First-principles data

When a sheet of VSe2 [P-3m1] (1 layer) is calculated with vdW-DF, the work function Φ is 5.34 eV. In experiments on VSe2 (P-3m1), the work function is 5 eV (film, 1 layer, 300 K, synchrotron photoemission).
When In<sub>6</sub>Se<sub>5</sub>S [Cm] is calculated with r2SCAN+D3(BJ), the volume per atom is 29.1 A^3/atom.
We ran EAM (force field) on FeCoNi [P3m1] and found that its VRH shear modulus G is 55.36 GPa, its Hill Young's modulus E<sub>H</sub> is 148.5 GPa, its elastic stiffness constant C<sub>11</sub> is 273.5 GPa, its elastic stiffness constant C<sub>12</sub> is 114.4 GPa, its elastic stiffness constant C<sub>13</sub> is 82.28 GPa and its elastic stiffness constant C<sub>33</sub> is 297.8 GPa. Experimentally, FeCoNi (alloy, Fm-3m) has a shear modulus of 65 GPa (isotropic average from single-crystal sound velocities). Experimentally, FeCoNi (Fm-3m) has a Young's modulus of 162 GPa (polycrystal).
When Hf<sub>2</sub>ZrSe<sub>4</sub>Te<sub>2</sub> [C2/m] is calculated with PBE+D3(BJ), the near-Fermi-level density of states (DOS, window half-width ≈ 0.2 eV) is 0.175 states/eV per atom.
We ran DFT (PBEsol) on a neutral Nb-on-Al antisite (next to 8 Al, 3 Nb and 1 Ta) in TaNbAl6 [C2/m] (24-atom cell) and found that its near-Fermi-level density of states (DOS, window half-width ≈ 0.4 eV) is 0.329 states/eV per atom.
When GaAlSb2 [R3m] is calculated with DFT (PBEsol), the unit-cell parameter a is 4.336 Å and the c-axis lattice parameter is 21.25 Å.
When the (11-20) surface of RhCo [P-6m2] (7.8 Å film) is calculated with DFT (PBEsol), the work function Φ is 4.51 eV.
We ran WC on Bi incorporated on the Sn sublattice in SnSi<sub>3</sub>O<sub>8</sub> [Immm] (1 in 4) and found that its total magnetic moment per cell is 0.926 μB and its largest atomic spin magnetic moment is 0.217 μB.
We ran DFT (PBE) on Ga<sub>4</sub>SbAs<sub>3</sub> [P-43m] and found that its Γ-point frequency of the computational cell's topmost phonon branch is 236.6 1/cm and its ΔH<sub>mix</sub> relative to GaAs (F-43m) and GaSb (F-43m) is 24.85 meV per atom.
When Li<sub>2</sub>AgP [P6<sub>3</sub>/mmc] is calculated with DFT (PBEsol), the unit-cell parameter a is 4.278 Å and the c-axis lattice parameter is 7.615 Å.
When an Al<sub>5</sub>PAs<sub>3</sub>Sb(11-20) slab [R3m] (6.1 Å film) is calculated with PBE+D3(BJ) (remark: doubtful: it includes the strain energy of another functional's geometry), the specific surface energy is 0.93 J/m2.
When Sn2SiGe5 [P3m1] is calculated with GFN1-xTB (tight binding), the ΔH<sub>mix</sub> relative to SnGe<sub>3</sub> (P3m1) and SnSi<sub>3</sub> (P3m1) is -42.24 meV per atom.
When a neutral missing Se atom in defect chalcopyrite CdGa<sub>2</sub>Se<sub>4</sub> [I-4] (under +3% of biaxial strain in the (001) plane, 35-atom cell, from the pure elements) is calculated with PET-OMat-S+D3(BJ) (machine-learned potential), the formation enthalpy is 2.43 eV.
We ran DFT (PBE) on In incorporated on the Cd sublattice in Mg<sub>2</sub>CdZn<sub>3</sub>O<sub>6</sub> [P3m1] (1 in 4) and found that its unit-cell parameter a is 3.105 Å, its c-axis lattice parameter is 15.27 Å, its average nearest-neighbor distance at the 6-coordinate dopant site is 2.284 Å and its volume change per atom is 0.717 %.
We ran PET-OMAD-S (machine-learned potential) on Sn<sub>2</sub>PbSi<sub>3</sub>Ge<sub>6</sub> [Cm] and found that its volume per atom is 25.0 A^3/atom.
When the (100) surface of Pd2GeSi [Pmn21] (5.2 Å film) is calculated with DFT (PBE), the near-Fermi-level density of states (DOS, window half-width ≈ 0.2 eV) is 0.376 states/eV per atom.